DFT results

DD-RSH-CAM predicts that ordered Sn0.5Ge0.5O2 [Cmmm] has a median optical transition energy E_med of 13.22 eV. PET-OMat-S (machine-learned potential) predicts that NbZnCd2 [P4/mmm] has an elastic tensor component C44 of 72.38 GPa, a highest Γ-point phonon frequency of the simulation cell of 197.5 1/cm, a Poisson's ratio (Hill) of 0.266, a longitudinal sound speed in the polycrystalline material of 4.457 km s⁻¹, a polycrystalline transverse sound velocity of 2.517 km s⁻¹ and a Debye temperature from elastic wave velocities of 314.4 K. LDA+SOC gives an isolated sheet of Ni3GeTe2 (180°-twisted bilayer, Te-on-Te stacking) a density of electronic states g(E) within roughly 0.2 eV on either side of the Fermi level of 0.577 states/eV per atom. DD-r²SCANH gives Rb2MnBr4 [I4/mmm] (remark: not the ground state) a highest spin moment of any atom of 4.691 μ_B. PBEsol gives RuAl2 [Pnma] a density of electronic states g(E) within roughly 0.4 eV on either side of the Fermi level of 0.384 states/eV per atom. r2SCAN gives Nb2SiC [P6_3/mmc] a cell volume per atom of 13.9 Å³ per atom. rSCAN gives tetragonal silicon disulfide a computed bandgap energy of 3.48 eV. mBEEF gives TaMoRu2Si2 [Pmm2] (2 + 2 superlattice) a density of electronic states g(E) within roughly 0.4 eV on either side of the Fermi level of 0.450 states/eV per atom. r2SCAN predicts that Rh2PtAl4 [R-3m] has a density of electronic states g(E) within roughly 0.4 eV on either side of the Fermi level of 0.261 states/eV per atom. PET-MAD-S 1.6 (machine-learned potential) gives ordered LaZn0.5Cd0.5Si [Pc] (SL with (m, n) = (2, 2)) an E_form of -0.63 eV atom⁻¹. HSE12 predicts that DyCo2BC [I4mm] has a computed bandgap energy of 0.00 eV. HSE06+D3 gives CuAgC4N6 [Amm2] (SL with (m, n) = (2, 2)) a density ρ of 2.793 g/cm³, a mean nearest-neighbour distance of 1.309 angstrom, a lattice parameter a of 31.80 angstrom, a b-axis length of 3.603 angstrom, a c lattice constant of 6.300 angstrom and a mean bond length at the Cu site for 2-fold coordination of 1.810 angstrom. TM gives ordered Ta0.5Nb0.5Co2 [F-43m] (SL with (m, n) = (1, 1)) a cell volume per atom of 12.3 Å³ per atom. PBEsol predicts that body-centered tetragonal indium has a density ρ of 7.392 g/cm³, a mean nearest-neighbour distance of 3.227 angstrom, a lattice parameter a of 3.813 angstrom, a c lattice constant of 3.548 angstrom and a mean bond length at the In site for 10-fold coordination of 3.292 angstrom. Experiment gives it a density of 7.31 g/cm³ (face-centred tetragonal, 293 K) and a = 3.253, c = 4.946 Å (tetragonal). r2SCAN gives NaAgCu2Zr2S6 [Amm2] (SL with (m, n) = (1, 1)) (remark: doubtful) a directionally averaged hole effective mass (harmonic mean) of 0.628 m_0. rVV10 gives NbSeS [R3m] (SL with (m, n) = (1, 1)) an elastic tensor component C33 of 57.01 GPa, an elastic tensor component C44 of 10.13 GPa and a Poisson's ratio (Hill) of 0.279. r2SCAN predicts that V2CoNiSi2 [P-6m2] (SL with (m, n) = (1, 1)) has a density ρ of 6.524 g/cm³, a mean nearest-neighbour distance of 2.379 angstrom, a lattice parameter a of 3.976 angstrom, a c lattice constant of 5.124 angstrom, a mean bond length at the Ni site for 3-fold coordination of 2.296 angstrom and a mean bond length at the Co site for 3-fold coordination of 2.296 angstrom. r2SCAN predicts that Y8ON [P-1] (SL with (m, n) = (2, 2)) has a mean bond length at the N site for 4-fold coordination of 2.190 angstrom. RPA@r²SCAN gives Ti2Mn [I4/mmm] an E_form of -0.12 eV atom⁻¹. SCAN gives LaPtGaN [P4/nmm] a density of electronic states g(E) within roughly 0.4 eV on either side of the Fermi level of 0.296 states/eV per atom. PBEsol gives Sc4AuCu2Cd [R-3m] a density of electronic states g(E) within roughly 0.4 eV on either side of the Fermi level of 0.884 states/eV per atom. PBEsol predicts that perovskite potassium zinc fluoride [Pm-3m] has a cell volume per atom of 13.3 Å³ per atom. Experiment gives it a volume of 13.29 Å³/atom (diffraction). PBEsol predicts that MnTe [Fm-3m] (remark: not the ground state) has a density of electronic states g(E) within roughly 0.4 eV on either side of the Fermi level of 0.846 states/eV per atom, a spin polarisation of the electronic states near the Fermi level of -44.42 % and a highest spin moment of any atom of 3.892 μ_B. When MnTe (NiAs type, P63/mmc) is measured, the ordered moment is 5 μB (for Mn). r2SCAN gives Sc2AlGaN4 [Pm] (2 + 2 superlattice) a median optical transition energy E_med of 6.720 eV.